Calculated properties

DFT-PBEsol run on InGaAl2N4 (Pm), +0.75% uniaxial strain along [100] finished: lattice parameter a = 5.292 Å, b = 3.214 Å, c-axis length = 5.606 Å, D_calc = 5.129 g cm⁻³, mean nearest-neighbour distance = 1.930 Å, shortest N nearest-neighbour distance = 1.869 Å
DFT-PBE run on Zr9Cr4Si (P63/mmc) finished: lattice parameter a = 8.558 Å, c-axis length = 8.501 Å
r2SCAN+D3(BJ) run on H2SeO4 (P212121), +1% uniaxial deformation along [010] finished: lattice parameter a = 4.565 Å, b = 8.152 Å, c-axis length = 8.201 Å, D_calc = 3.155 g cm⁻³, mean nearest-neighbour distance = 1.261 Å, shortest O nearest-neighbour distance = 1.010 Å [expt.: H2SeO4 (P212121): a = 4.623, b = 8.181, c = 8.542 Å (diffraction, on the paper's own axes); unstrained H2SeO4 (P212121): density 2.95 g/cm³ (given as specific gravity)]
DFT-PBE run on PbGe2Se3 (P-3m1) finished: lattice parameter a = 4.122 Å, c-axis length = 10.20 Å, D_calc = 6.519 g cm⁻³, mean nearest-neighbour distance = 2.890 Å, shortest Se nearest-neighbour distance = 2.853 Å, largest Se–ligand distance in the first coordination shell = 3.072 Å